Calculations on a sheet of HgI2 (I41/amd) (2 layers) with HISS yield a calculated band gap Eg of 2.9 eV. In the lab, bulk HgI2 (α, tetragonal) shows a band gap of 2.13 eV (direct).

With r²SCAN, we obtain for a (111) film of Ti3Ga (about 9 Å thick, with Zn for the outermost Ga) a calculated band gap Eg of 0.0 eV.

Calculations on the (11-20) trigonal PdAuSnSb surface (#156) (8.4 Å slab) with LDA yield a calculated band gap Eg of 0.0 eV.

Calculations on tetragonal AgAlSe2 (#84) with r²SCAN yield a calculated band gap Eg of 2.8 eV. When AgAlSe2 (I-42d) is measured, the band gap is 2.55 eV.

With DD-RSH-CAM, we obtain for tetragonal Sc2TaNbO8 (#82) a calculated band gap Eg of 5.9 eV.

With HSE12s, we obtain for orthorhombic VWIrRh5 (#38) a calculated band gap Eg of 0.0 eV.

Calculations on the (001) monoclinic Au3Ag2Zn2 surface (#12) (18.9 Å slab) with HSE06 yield a calculated band gap Eg of 0.0 eV.

Calculations on the (001) orthorhombic KCN surface (#59) (10.5 Å slab) with HSE06 yield a calculated band gap Eg of 6.4 eV.

With HSE06+D3, we obtain for rhombohedral Cu2SnBr6 (#148) a calculated band gap Eg of 1.6 eV.

Calculations on the (110) tetragonal RbScO2 surface (#122) (10.5 Å slab) with LDA yield a calculated band gap Eg of 2.7 eV.

With sX-LDA, we obtain for the (0001) surface of AcAt3 (P63/m) (12.3 Å film) a calculated band gap Eg of 3.0 eV.

Calculations on Mn2CoNi (I-4m2) with HSE06 yield a calculated band gap Eg of 0.0 eV.

With HSE06, we obtain for tetragonal VNi (#123) a calculated band gap Eg of 0.0 eV.

With B1WC, we obtain for monoclinic InGaAl2S4Se2 (#8) a calculated band gap Eg of 2.4 eV.

With GGA-PBEsol, we obtain for the (100) surface of Sr2CoWO6 (I4/m) (11.0 Å film) (remark: not the ground state) a calculated band gap Eg of 0.0 eV.

Calculations on orthorhombic Cd3HgSe3S (#38) with HSE06 yield a calculated band gap Eg of 1.1 eV.

With rev-vdW-DF2, we obtain for tetragonal Ti2PtSi2 (#127) a calculated band gap Eg of 0.0 eV.

With HSE06, we obtain for orthorhombic In5Al (#65) a calculated band gap Eg of 0.0 eV.

With HSE06, we obtain for the (110) surface of TaMn2Ge (Fm-3m) (4.2 Å film) a calculated band gap Eg of 0.0 eV.

Calculations on the (100) monoclinic Y3Pt2Ni surface (#11) (10.9 Å slab) with HSE06 yield a calculated band gap Eg of 0.0 eV.

With HSE03, we obtain for the (0001) trigonal Ag8Cu surface (#162) (20.8 Å slab) a calculated band gap Eg of 0.0 eV.

With LDA, we obtain for the (100) tetragonal ZrCu2Si2 surface (#139) (11.2 Å slab) a calculated band gap Eg of 0.0 eV.

With r²SCAN+SOC, we obtain for the (010) surface of Sc6SeS5 (C2/m) (5.5 Å film) a calculated band gap Eg of 0.0 eV.

With rev-vdW-DF2, we obtain for a 2D form of rhombohedral SnTe2 (#166) (1L) a calculated band gap Eg of 0.0 eV.